Simulation summary

Within r2SCAN+U, Ag₂CuNiF₆ (silver copper nickel fluoride) (P2₁/c) is found to have a largest spin moment within a sphere of 1.73 μB, a mean spin splitting in the top 1 eV of filled states of 0.006 eV, a mean spin splitting in the bottom 1 eV of empty states of 0.002 eV and a best other order less best altermagnet of 0.9 meV per magnetic atom.

Cu₂FeF₉ (copper iron fluoride) (P-3m1) was studied in r2SCAN+U, where its largest spin moment within a sphere equals 3.95 μB.

Ba₄Mn₃HfO₁₂ (barium manganese hafnium oxide) (R-3m) was studied in r2SCAN+U, where its largest spin moment within a sphere equals 2.57 μB.

Within r²SCAN, the Mg-Ti-Co compound MgTi₂Co₂ (P4/mbm) is found to have a largest spin moment within a sphere of 0.64 μB and a best other order less best altermagnet of -2.6 meV per magnetic atom.

Within r2SCAN+rVV10, Tl₂MgU₂Se₆ (thallium magnesium uranium selenide) (C2/m) is found to have a largest spin moment within a sphere of 2.03 μB.

In experiments on CrReO4 (C2/m), the ordered moment is 1.91 μB (for Cr, 2 K, neutron powder diffraction). Within r2SCAN+U, CrReO₄ (chromium rhenium oxide) (C2/m) is found to have a largest spin moment within a sphere of 2.34 μB.

RbMnSnBr₅ (rubidium manganese tin bromide) (C2/c) was studied in r2SCAN+U+rVV10, where its largest spin moment within a sphere equals 4.43 μB.

Within r²SCAN, the Y-Fe-Ga compound YFeGa₃ (Pm-3m) is found to have a largest spin moment within a sphere of 2.49 μB.